First-principles data

| Crystal | Space group | Case | Functional | Remark | top zone-centre optical mode [cm-1] | experiment |
|---|---|---|---|---|---|---|
| LuBiO4 | #141 | - | PET-MAD-S 1.6+D3(BJ) (machine-learned potential) | without LO-TO splitting | 743 | - |
| tetragonal caesium superoxide | #139 | (001) plane strained biaxially by +2.4%, remaining dimensions unchanged | optB88-vdW | without LO-TO splitting | 1111 | unstrained CsO2 (I4/mmm): highest zone-centre phonon 1137 cm⁻¹ (300 K, Raman) |
| Pb3HgSe4 | #123 | - | GFN1-xTB (tight binding) | without LO-TO splitting | 185 | - |
| VPb | P213 | - | PBEsol | without LO-TO splitting | 251 | - |
| orthorhombic beryllium silicon nitride | #33 | -2.4% axial strain in the [010] direction | PBEsol | without LO-TO splitting | 943 | - |
| Ba2ZrGeO6 | P4/mmm | - | SevenNet-0 (machine-learned potential) | without LO-TO splitting | 698 | - |
| HfVMo2N2 | Amm2 | - | PBEsol | without LO-TO splitting | 704 | - |
| Sn2HgSeTe2 | #139 | - | SevenNet-l3i5 (machine-learned potential) | without LO-TO splitting | 161 | - |